DFT results

1. monoclinic Pd2PtTeS5 [Cm]: r2SCAN+D3(BJ) volume per atom 19.1 Å³ per atom
2. tetragonal HfSnO4 [I-4m2]: PET-OMAD-S (machine-learned potential) volume per atom 13.9 Å³ per atom
3. rock-salt InP [Fm-3m]: hybrid DFT (HSE06) volume per atom 20.6 Å³ per atom; vs measured: InP (F-43m): volume 25.27 Å³/atom (diffraction)
4. hexagonal CsIrTe2 [P6_3/mmc]: SOGGA11 volume per atom 31.6 Å³ per atom
5. FeSi2 [P4/mmm], +1% uniaxial strain along [001]: DFT (r2SCAN) volume per atom 12.3 Å³ per atom; vs measured: unstrained FeSi2 (P4/mmm): volume 12.88 Å³/atom (diffraction)
6. hexagonal YTlSe2 [P6_3/mmc], -2% biaxial strain in the (0001) plane: DFT (r2SCAN) volume per atom 28.4 Å³ per atom
7. monoclinic Al2In2PAs3 [C2/m], +1.2% biaxial strain in the (001) plane: hybrid DFT (HSE06) volume per atom 20.2 Å³ per atom
8. tetragonal TlGaF4 [P4/mmm]: DFT-PBEsol (remark: doubtful: two programs disagree under PBEsol) volume per atom 15.7 Å³ per atom
9. rhombohedral HfCoNiSi3 [R3m], at 8 GPa: PET-OMat-S (machine-learned potential) volume per atom 13.9 Å³ per atom
10. tetragonal YZrIr2Al [I-4m2], +2.4% uniaxial strain along [001]: DFT (r2SCAN) volume per atom 20.0 Å³ per atom
11. orthorhombic Cd2Ag3 [Immm], -3% uniaxial strain along [001]: AM05 volume per atom 17.7 Å³ per atom
12. Ba3SrSn2S8 [C2]: MACE-MPA-0 (machine-learned potential) volume per atom 30.5 Å³ per atom
13. orthorhombic CsRbK2Zn2O4 [Amm2]: DFT (LDA) volume per atom 21.2 Å³ per atom
14. orthorhombic Mg2CdZnO4 [Amm2]: PET-OMAD-S+D3(BJ) (machine-learned potential) volume per atom 12.6 Å³ per atom
15. ZnHg3Te4 [Amm2]: hybrid DFT (HSE06) volume per atom 35.5 Å³ per atom
16. rhombohedral HgMg3S3Se [R3m]: B3LYP volume per atom 25.1 Å³ per atom